DFT results

When YSe2 (P4_2/mnm) is calculated with MACE-MPA-0 (machine-learned potential), the volume is 31.8 Å³ per atom.
When SrCaPd2Cd4Si2 (C2) is calculated with DFT-PBEsol, the volume is 21.1 Å³ per atom.
When ZnVAlO4 (Imma) (in the ferromagnetic phase) is calculated with DFT-PBEsol, the volume is 10.0 Å³ per atom.
We ran MACE-MPA-0 (machine-learned potential) on CrRhPtPd (P4mm) (biaxially strained by -3% in the (100) plane) and found that its volume is 13.9 Å³ per atom.
We ran r2SCAN+rVV10 on Hf2TaSnS8 (P3m1) and found that its volume is 21.8 Å³ per atom.
When PbHgSe2 (Pmc2_1) is calculated with DFT-HSE06, the volume is 33.9 Å³ per atom.
When Zr3SnSi (Cmmm) is calculated with DFT-r2SCAN, the volume is 20.8 Å³ per atom.
When C3H8ClNO4 (P2_1/c) (at 1 GPa) is calculated with rVV10, the volume is 8.6 Å³ per atom. As measured, C3H8ClNO4 (P21/c) at ambient pressure has a volume of 9.71 Å³/atom (293 K, diffraction).